Computed values

Al₂SiS in #122
functional: LDA
incompressibility: 72 GPa

AgSc₃As₂Se₂ in #115
functional: SevenNet-l3i5 (machine-learned potential)
G_Hill: 8.16 GPa
VRH Young's modulus: 23.05 GPa
elastic modulus C11: 59.01 GPa
elastic modulus C12: 33.41 GPa
elastic modulus C13: 40.00 GPa
elastic modulus C33: 50.02 GPa

LiGePSe in #160
functional: OFR2
remark: doubtful: the gap is so narrow that the bands may be inverted
directional harmonic mean hole mass ⟨1/m_h*⟩⁻¹: 0.347 m₀

CaSb₂O₆ (calcium metaantimonate) in #12
functional: LDA
enthalpy of formation: -1.83 eV/atom

hcp aluminium in #194
functional: r²SCAN
ρλ perpendicular to the c-axis: 5.135 10⁻¹⁶ Ω m²
c-axis resistivity–mean free path product: 4.597 10⁻¹⁶ Ω m²
energy relative to fcc: 41.73 meV per atom

La2AsSe in P4/mmm
functional: LDA
Debye characteristic temperature from elastic data: 289.2 K

Sr-Cu compound Sr₂Cu in #225
functional: r²SCAN
enthalpy of formation: 0.12 eV/atom

vanadium rhodium antimonide (VRhSb) in #216, at 2.5 gigapascals
functional: SCAN
magnetization M: 0.33 μB/atom

3R-MoTe2 in R3m, at 3 GPa
functional: LDA
average volume per atom: 22.8 Å³ per atom
measured: MoTe2 (P63/mmc) at ambient pressure: volume = 24.96 Å³/atom (diffraction)

Sc2MnNi2Sn in P-3m1, on the lattice of Sc2MnRu2Sn
functional: v2-sregTM
mean density of states in a window of roughly ±0.2 eV centred on E_F: 0.670 states/eV per atom
near-E_F spin polarization: -8.90 %
maximum site-projected spin moment: 3.686 μ_B

Au₂SbCuIn₂ in #115
functional: r²SCAN
enthalpy of formation: -0.06 eV/atom

InGaSSe in #8
functional: optB88-vdW
calculated direct gap E_g,dir: 0.395 eV

wurtzite CdS in P63mc, +1.5% uniaxial strain along [1-100], other dimensions held
functional: rSCAN
energy difference ΔE with respect to the unstrained lattice: 1.445 meV per atom
uniaxial stress (tension positive): 1.262 GPa

Na₂RuO₂Cl₄ in #139
functional: evGW@r2SCAN
calculated band gap: 4.83 eV

GaBNP in #156, (0001) in-plane biaxial strain of -2.4%
functional: PBE0@PBE
calculated direct gap E_g,dir: 2.064 eV

TaSe₂ (tantalum(IV) selenide) in #166, (0001) in-plane biaxial strain of +3%
functional: r2SCAN+D3(BJ)
calculated band gap: 0.00 eV
measured: unstrained TaSe2 (2H, P63/mmc): band gap = 0 eV (a metal, no gap)